Fe5Co3PdNi (P4mm) by HISS => calculated band gap 0.00 eV
Cs₂SnBr₄I₂ (No. 139), (101) surface plane, 12.8 Å thick film by HSE12 => calculated band gap 2.50 eV [measured: Cs2SnBr4I2 (alloy, Fm-3m): optical gap = 1.63 eV (film, UV-vis-NIR absorption edge)]
CdZn₄SeTe₄ (No. 44), (100) surface plane, 4.3 Å thick film by rev-vdW-DF2 => calculated band gap 2.35 eV
Zn₂HgS₃ (No. 1) by LDA => calculated band gap 0.67 eV
Co3NiAg2Sb8 (Cm) by PBEsol => calculated band gap 0.00 eV
L12 NbRh₃, (311) surface plane, 4.6 Å thick film by r2SCAN+rVV10 => calculated band gap 0.00 eV
Ti₂CoGa₃ (No. 194), (10-10) surface plane, 4.3 Å thick film by r2SCAN+rVV10 => calculated band gap 0.00 eV
Sc₃ZrO (No. 8) by optPBE-vdW => calculated band gap 0.00 eV
Ba₃LaY₃O₉ (No. 146) by PBEsol (remark: doubtful: the cells may differ in a second way, such as a distortion that only some of them made, so their differences needn't come from the stated change) => calculated band gap 3.56 eV
HfIn₂ (No. 141), (001) surface plane, 6.7 Å thick film by WC => calculated band gap 0.00 eV
V₇W₆ (No. 166), (10-11) surface plane, 8.4 Å thick film by r2SCAN => calculated band gap 0.00 eV
Sr₄Li₃AgTe₄F₄ (No. 121) by vdW-DF-cx => calculated band gap 2.48 eV
Mg₂MnSe₃ (No. 44) by HSE06 (remark: not the ground state) => calculated band gap 2.77 eV
Ni₃CuAl₂ (No. 123), (110) surface plane, 4.1 Å thick film by r2SCAN+rVV10 => calculated band gap 0.00 eV
TiCoGa₂ (No. 63), (001) surface plane, 6.2 Å thick film by LDA => calculated band gap 0.00 eV
MgIn8, (001) film, about 10 Å thick, with Ga for the outermost In by HSE06 => calculated band gap 0.00 eV
CoNi₂, (001)-oriented film, t ≈ 10 Å, outermost Ni atoms replaced with Ru by HSE03 => calculated band gap 0.00 eV
HPbOI (No. 12), ultrathin sheet, thickness of 3 layers by HSE06 => calculated band gap 2.88 eV
YScCu (No. 107), (110) surface plane, 7.0 Å thick film by HSE06 => calculated band gap 0.00 eV
LaBS₃ (No. 11), (100) surface plane, 5.0 Å thick film by HSE06 => calculated band gap 2.78 eV [measured: bulk LaBS3 (Pna21): band gap = 3.18 eV]
BSi₂P (No. 122), (110) surface plane, 12.3 Å thick film by LDA => calculated band gap 0.00 eV
FePt₄Pd (No. 123), (110) surface plane, 7.7 Å thick film by HISS => calculated band gap 0.00 eV
BiAsSe3 (R3m) by LDA => calculated band gap 0.36 eV
BaSrIn (F-43m), (110) surface, 5.8 Å film by HSE03 => calculated band gap 0.00 eV
Be₃Se₂S (No. 12) by rev-vdW-DF2 => calculated band gap 3.13 eV
copper aluminium diselenide (CuAlSe₂) (No. 84), (101) surface plane, 16.7 Å thick film by HSE12 => calculated band gap 3.58 eV [measured: bulk CuAlSe2 (chalcopyrite, I-42d): band gap = 2.67 eV (298 K)]
Zr3MoHf2Ta2C4N4 (C2/m) by r2SCAN => calculated band gap 0.00 eV
Ba2CuO2ClBr (Fmm2) by PBEsol (remark: doubtful: it relaxed to a cell whose proportions differ from the given one's by over 8%) => calculated band gap 0.00 eV
La2Zn4InGa (Pmm2) by BEEF-vdW => calculated band gap 0.00 eV
In₂ZrF₆ (No. 12), (010) surface plane, 11.6 Å thick film by HSE06 => calculated band gap 3.91 eV
MnNiV₂O₇ (No. 5) by HSE12 (remark: not the ground state) => calculated band gap 2.33 eV
ordered In₀.₅Al₀.₅N (No. 33), (010) surface plane, 10.0 Å thick film by HSE06 => calculated band gap 2.46 eV [measured: In0.5Al0.5N (alloy, wurtzite, P63mc): optical gap = 2.56 eV (film, sputtered on sapphire, degenerate n-type 10^20-10^21 cm-3, Burstein-Moss shifted)]